Simulation summary

Calculations on LaAl₂C₂ (space group #164) with HSE06 yield a bulk modulus of 146 GPa.

Calculations on Co₄Ga₃Ge (space group #123) (+0.5% uniaxial strain along [110]) with PBEsol yield a net magnetic moment of 0.19 μB/atom.

Calculations on BaWF6 (space group R-3m) with PBEsol (remark: doubtful: it relaxed to a cell whose proportions differ from the given one's by over 8%; without LO-TO splitting) yield a highest zone-center phonon frequency of 623 cm-1.

Calculations on FrBiBr₆ (space group #148) (+1.5% biaxial strain in the (11-20) plane) with HSE06 yield a volume of 41.3 Å³/atom.

Calculations on delafossite CuGaO2 (space group R-3m) with evGW0@PBEsol yield a calculated smallest direct gap of 3.553 eV. Measurements on CuGaO2 (Pna21) find a band gap of 1.47 eV (powder, diffuse reflectance absorption edge).

Calculations on ScPdP (space group #189) with vdW-DF-C09 yield a volume of 15.6 Å³/atom.

With r2SCAN+D3(BJ), we obtain for SbF₃ (space group #40) (at 1 GPa) a calculated band gap of 5.13 eV. As measured, SbF3 (Ama2) at ambient pressure has an optical gap of 4.3 eV (UV-vis-NIR absorption edge).

Calculations on gamma-CuBr (space group #216) with GW (G₀W₀@HSE06) yield a calculated band gap of 2.31 eV. Experimentally, CuBr (F-43m) has a band gap of 2.94 eV (cubic, 293 K).

With N12, we obtain for Co₅Ga (space group #65) a density of states within about 0.2 eV of the Fermi level of 1.369 states/eV per atom, a spin polarisation near the Fermi level of -65.06 % and a largest spin moment on one atom of 1.342 μB.

With optPBE-vdW, we obtain for ordered SnPtS₁.₅Se₂.₅ (space group #6) a volume of 24.5 Å³/atom.

With SOGGA11, we obtain for Sn2Si3 (space group Imm2) a formation energy of 0.14 eV/atom.

Calculations on ordered Hf₀.₅Ti₀.₅GeTe (space group #99) with HSE06 (remark: without LO-TO splitting) yield a highest zone-center phonon frequency of 286 cm-1.

With r2SCAN, we obtain for MgSrCu2 (space group P63/mmc) a density of states within about 0.2 eV of the Fermi level of 0.442 states/eV per atom.

Calculations on Li₂La₄Pd₃Pt₃ (space group #139) with PBEsol yield a formation energy of -0.72 eV/atom.

With PBEsol, we obtain for In₃AlGa₃SbAs₆ (space group #8) a longitudinal speed of sound in a polycrystal of 4.385 km/s, a transverse speed of sound in a polycrystal of 2.458 km/s and an elastic Debye temperature of 276.0 K.

Calculations on Sr₂ScRuO₆ (space group #225) with LDA (remark: not the ground state) yield a net magnetic moment of 0.14 μB/atom.

Calculations on Rh₅Au (space group #123) with HSE06 yield a formation energy of 0.09 eV/atom.

With PET-MAD-S 1.6+D3(BJ) (machine-learned potential), we obtain for Hf₂PtS₅Se (space group #156) (+2% uniaxial strain along [1-100]) (remark: without LO-TO splitting) a highest zone-center phonon frequency of 337 cm-1.

Calculations on chalcopyrite ZnSnP2 (space group I-42d) (+1.6% uniaxial strain along [001], other dimensions held) with HSE06 yield a calculated smallest direct gap of 1.554 eV, an energy relative to the unstrained cell of 2.064 meV/atom and a uniaxial stress, positive in tension of 1.795 GPa. Experiment gives unstrained ZnSnP2 (I-42d) a band gap of 1.45 eV (298 K).

Calculations on chalcopyrite BeSiN2 (space group I-42d) (+1% biaxial strain in the (110) plane) with r2SCAN yield a lattice constant a of 4.067 Å, a lattice constant c of 8.201 Å, a density of 3.189 g/cm³, a mean distance to the nearest neighbour of 1.753 Å, a shortest distance from Si to its first shell of neighbours of 1.746 Å and a longest distance from Si to its first shell of neighbours of 1.751 Å. In the lab, unstrained BeSiN2 (wurtzite, P63mc) shows a density of 3.24 g/cm³ (calculated from lattice parameters, X-ray).

Calculations on AuAsTe4 (space group C2/m) (+1.5% uniaxial strain along [100]) with optB86b-vdW yield a density of states within about 0.2 eV of the Fermi level of 0.506 states/eV per atom.

Calculations on Ba₂OS (space group #166) with PBEsol+D3(BJ) (remark: doubtful: it includes the strain energy of another functional's geometry) yield a formation energy of -2.39 eV/atom.

With PBEsol, we obtain for ordered Mg₀.₂Cd₀.₈S (space group #160) (-3.6% biaxial strain in the (11-20) plane, other dimensions held) a calculated band gap of 1.35 eV.

Calculations on YScIn2N4 (space group Cmmm) with MACE-MPA-0 (machine-learned potential) yield a lowest optical phonon at the zone centre (negative if imaginary) of 102.0 cm⁻¹.

With GW (G₀W₀@r2SCAN), we obtain for wurtzite ZnTe (space group P63mc) a calculated band gap of 2.68 eV. Experiment gives ZnTe (P63mc) a band gap of 2.3 eV (nanostructure, micro-photoluminescence of single nanowires at room temperature).

With MGGAC, we obtain for ordered Hf₃Te₀.₅Se₁.₅ (space group #38) a density of states within about 0.2 eV of the Fermi level of 0.268 states/eV per atom.

With HSE06, we obtain for Y₂AlSi₂ (space group #71) (-1% biaxial strain in the (001) plane) a volume of 20.0 Å³/atom. When unstrained Y2AlSi2 (Immm) is measured, the volume is 20.17 Å³/atom (diffraction).

Calculations on LiMgAlO₃ (space group #44) with ωB97X yield a calculated band gap of 12.57 eV.

With r2SCAN, we obtain for CdGa₂S₄ (space group #82) (on the lattice of ZnGa2S4) a mean distance to the nearest neighbour of 2.292 Å and a mean distance from the Cd site to its 4 nearest neighbours of 2.486 Å.

With PBEsol, we obtain for Ba₂HFI₂ (space group #115) (+1.6% uniaxial strain along [110]) a lowest optical phonon at the zone centre (negative if imaginary) of 63.25 cm⁻¹, a mean electronic relative permittivity of 4.363 and a long-wavelength refractive index (mean over directions) of 2.089.

With SevenNet-0 (machine-learned potential), we obtain for MgScNO (space group #51) a formation energy of -2.19 eV/atom.

With r2SCAN, we obtain for BaMgAl₃ (space group #119) (+1% uniaxial strain along [100]) a lattice constant c of 11.75 Å, a density of 3.178 g/cm³, a mean distance to the nearest neighbour of 2.908 Å, a shortest distance from Ba to its first shell of neighbours of 3.545 Å, a longest distance from Ba to its first shell of neighbours of 3.758 Å and a mean transverse strain of -0.224 %.